Computed values

AlC2Ta3 (space group #194), point defect Cd_{Al}, Cd doping level: 25%; r²SCAN; a: 3.102 Å; unit-cell parameter c: 19.37 Å; mean dopant-site bond length (CN = 12): 3.083 Å; volume change per atom: 1.612 %
TiNiGe2, (110) film, about 10 Å thick (on the ordered crystal's own axes), with Pt for the outermost Ni; r²SCAN+SOC; vacuum work function: 4.60 eV
ordered Ta0.5Nb0.5N (space group #174); GGA-PBEsol; a: 5.188 Å; unit-cell parameter c: 5.790 Å
wurtzite ZnTe (space group P63mc), (11-20) surface, 8.6 Å film; GGA-PBEsol; calculated band gap Eg: 2.12 eV; vs observed: ZnTe (P63mc): optical gap 3.13 eV (nanostructure, 1.5 nm, (11-20) face, UV-Vis absorption)
Pb5S4Se (space group I4/mmm); LDA; lowest optical phonon frequency at Γ (imaginary shown as negative): 27.39 cm^-1
B2 CoFe(110) slab (space group #221), slab thickness = 5.9 Å; GGA-PBEsol; average DOS within approximately ±0.2 eV of the Fermi level: 0.768 states/eV per atom; spin polarization around the Fermi energy: -53.09 %; highest spin moment of any atom: 2.803 μ_B
Ag2CuIn (space group P3m1); PET-OMAD-S (machine-learned potential) (remark: without LO-TO splitting); top zone-centre optical mode: 198 cm^-1
InS (space group #160), atomically thin sheet, 2L; PET-MAD-S 1.6+D3(BJ) (machine-learned potential); cleavage energy Ecl: 0.32 J/m^2
BaO6SrTi2 (space group #107); GGA-PBE; volumetric mass density: 5.360 g/cm^3; nearest-neighbor distance averaged over all atoms: 2.081 Å; a: 5.612 Å; unit-cell parameter c: 8.197 Å; mean separation ⟨d⟩ between barium and its 12 closest neighbors: 2.839 Å; mean separation ⟨d⟩ between strontium and its 12 closest neighbors: 2.842 Å
Mg2N4SiSn (space group #82), point defect Mg_{Si}[0], 32-atom cell, chemical potentials of the pure elements; PET-OMat-S (machine-learned potential); formation energy E_f: 5.55 eV
ordered Sc0.5In0.5N (space group #25); r²SCAN; mean atomic volume: 12.1 Å^3/atom
BrN2ScV2(11-20) slab (space group #187), slab thickness = 9.4 Å; GGA-PBE; average DOS within approximately ±0.2 eV of the Fermi level: 0.685 states/eV per atom
hexagonal diamond Si (space group P63/mmc), (11-20) surface, 11.4 Å film, hydrogen-capped; LDA; z_max − z_min of the non-H nuclei in the slab: 9.484 Å; shortest distance between non-H atoms: 2.332 Å
As2GaLiNa2 (space group #64), point defect V_{As}[0] (site 2 of 2), calculated in a cell of 24 atoms; GGA-PBE (remark: doubtful); net spin magnetisation per cell: 0.333 μ_B; highest spin moment of any atom: 0.026 μ_B
C2NTa6 (space group #149), point defect B_{C} (site 1 of 2), 1-in-6 replacement; r²SCAN; a: 5.383 Å; unit-cell parameter c: 4.913 Å; mean dopant-site bond length (CN = 6): 2.205 Å; volume change per atom: 0.692 %
H2MnO2 (space group #12), point defect V_{H}[0], calculated in a cell of 30 atoms; rev-vdW-DF2; net spin magnetisation per cell: 1 μ_B; highest spin moment of any atom: 4.471 μ_B
BCuLaO5Sr (space group #100); GGA-PBEsol; E_f: -2.57 eV/atom
O8Sn3V2 (space group #5), atomically thin sheet, 3L; LDA+U; VBM depth below vacuum: 5.80 eV
NiPd(11-20) slab (space group #166), slab thickness = 8.0 Å; GGA-PBEsol; surface energy per unit area: 2.09 J/m^2
ordered Mg0.5Zn0.5O(010) slab (space group #12), slab thickness = 7.5 Å; vdW-DF-cx; calculated min. direct gap: 1.009 eV; vs observed: Mg0.5Zn0.5O (alloy, P63mc): band gap 4.5 eV (film)
FePd(11-20) slab (space group #166), slab thickness = 6.7 Å; GGA-PBEsol; average DOS within approximately ±0.2 eV of the Fermi level: 0.982 states/eV per atom; spin polarization around the Fermi energy: -53.68 %
As2MnO8Sn (space group #12); r²SCAN; highest spin moment of any atom: 4.530 μ_B
ordered Zr0.25Ti0.75Si2 (space group #38), point defect Al_{Si} (next to 2 Si, 4 Ti and 2 Zr), 1-in-24 replacement; PET-OMat-S (machine-learned potential); ΔE_sub: 0.34 eV
SnSi5 (space group Imm2); GGA-PBE (remark: doubtful: it includes the strain energy of another functional's geometry); E_f: 0.08 eV/atom
Na2O (space group #225), point defect Cu_{i}[0], calculated in a cell of 48 atoms; r²SCAN; calculated largest Eg near the Fermi energy: 2.042 eV; calculated HOMO-LUMO gap: 0.000 eV
epsilon-H2Hf(100) slab, slab thickness = 3.5 Å; optB88-vdW; calculated band gap Eg: 0.00 eV
RuIrO4 (space group P-421m), (100) surface, 4.5 Å film; GGA-PBEsol; calculated band gap Eg: 0.00 eV
AgCl(10-10) slab (space group #186), slab thickness = 14.5 Å; GGA-PBEsol; conduction band minimum below the vacuum level: 4.97 eV; vs observed: AgCl (Fm-3m): electron affinity 3 eV
HfS3TeZr (space group #8); rVV10; average DOS within approximately ±0.2 eV of the Fermi level: 0.108 states/eV per atom
Ga3AsP2O12 (space group C2); GGA-PBEsol; E_f: -1.99 eV/atom
BaSSe (space group #9); GGA-PBE; mean atomic volume: 32.0 Å^3/atom
AgAlCu(11-20) slab (space group #156), slab thickness = 5.6 Å; GGA-PBEsol; average DOS within approximately ±0.2 eV of the Fermi level: 0.388 states/eV per atom